crystal  symmetry  functional  remark  mean atomic volume [A^3/atom]  measured
ScHfIr2  P4/mmm  DFT (r2SCAN)  -  17.1  -
Al4Cu2Fe  No. 166  SevenNet-0 (machine-learned potential)  -  13.9  -
calcium nitride  No. 12  r2SCAN+rVV10  -  16.9  -
Al5AuNi2  No. 3  PET-OMat-S (machine-learned potential)  -  14.3  -
Fe5Ni7  C2/m  MACE-MPA-0 (machine-learned potential)  -  11.4  -
Zn2SnCaO4  No. 25  DFT (LDA)  doubtful: it relaxed to a cell whose proportions differ from the given one's by over 8%  15.0  -
barium trisulfide  No. 41  hybrid DFT (HSE06)  -  28.9  BaS3 (P21212): volume = 24.16 Å³/atom (diffraction)
Ag6AuCu3  No. 5  MACE-MPA-0 (machine-learned potential)  -  16.4  -
ZrNbV4Ir2  Pm  DFT (r2SCAN)  -  15.1  -
Ta3Hf2Sb4  No. 8  PET-MAD-S 1.6 (machine-learned potential)  -  22.0  -
Mn3Mo2CrFe6  No. 71  DFT-PBEsol  -  11.6  -
Sc5Ru4In  P4/mmm  DFT-PBEsol  -  17.1  -
SrCo2N2  I4/mcm  DFT (r2SCAN)  -  15.0  -
MoPbCaO5  No. 44  r2SCAN+rVV10  -  17.3  -
TaZr2Se5Te  No. 8  rVV10  -  25.9  -
HgZn2CdSTe3  No. 38  DFT-PBEsol  -  28.6  -
VPtPd6  P4/mmm  DFT-PBEsol  -  14.3  -
Ga3La3Ge  No. 44  SevenNet-0 (machine-learned potential)  -  26.4  -
iron disilicide  No. 136  hybrid DFT (HSE06)  -  14.2  FeSi2 (P4/mmm): volume = 12.88 Å³/atom (diffraction)
Pb3Ba5O8  No. 107  r2SCAN+D3(BJ)  -  19.4  -
H3SBr  No. 160  vdW-DF3-opt1  doubtful: it relaxed to a cell whose proportions differ from the given one's by over 8%  14.6  -
Al4NiPtRu2  No. 99  DFT (r2SCAN)  -  13.2  -
Pd2La2Mg3  No. 12  DFT (r2SCAN)  -  23.9  -
CdMgSeTe  No. 160  DFT-PBEsol  -  30.2  -